## Mg3Hf2TiIr3Ga3 (Imm2), +2.4% biaxial strain in the (001) plane
r2SCAN results
computed lowest direct band-gap energy E_dir: 1.368 eV

## Fr2AgCl5 (P4/mmm)
HSE06 results
remark: doubtful: it relaxed to a cell whose proportions differ from the given one's by over 8%
computed lowest direct band-gap energy E_dir: 0.686 eV
Voigt–Reuss–Hill shear modulus: 4.24 GPa
Hill Young's modulus EH: 11.10 GPa
elastic modulus C11: 20.97 GPa
elastic modulus C12: 2.18 GPa
elastic modulus C13: 4.29 GPa

## BiPTe2S (P2/m)
r²SCAN+D3(BJ) results
computed lowest direct band-gap energy E_dir: 0.239 eV

## Ge2Y2S5 (P-3m1)
HSE06 results
computed lowest direct band-gap energy E_dir: 1.403 eV

## anatase TiO2 (I41/amd)
HSE06 results
computed lowest direct band-gap energy E_dir: 3.987 eV
measured: smallest direct gap 3.98 eV (anatase, experiment quoted from earlier work)

## orthorhombic potassium metaniobate, -1.6% biaxial strain in the (010) plane
r2SCAN results
computed lowest direct band-gap energy E_dir: 3.470 eV

## β-zirconium(IV) molybdate, +2% uniaxial strain along [100], other dimensions held
HSE06 results
computed lowest direct band-gap energy E_dir: 4.425 eV

## K3NaSe4O10 (Pm), on the lattice of K3NaS4O10
HSE06 results
computed lowest direct band-gap energy E_dir: 3.165 eV

## Zn3SSeTe (Cm), +1.12% shear strain between [001] and [010]
HSE06 results
computed lowest direct band-gap energy E_dir: 2.128 eV

## ordered Sr0.25Ca0.75S (P4/mmm), -1.5% uniaxial strain along [110]
DD-r²SCANH results
computed lowest direct band-gap energy E_dir: 4.145 eV

## SrZrAs2O8 (C2/m), at 8 GPa
revPBE0 results
computed lowest direct band-gap energy E_dir: 6.463 eV

## SnGe3S4 (Pm)
HSE06 results
computed lowest direct band-gap energy E_dir: 1.782 eV
measured: Ge0.75Sn0.25S (Pnma): smallest direct gap 1.43 eV (nanostructure, diffuse reflectance)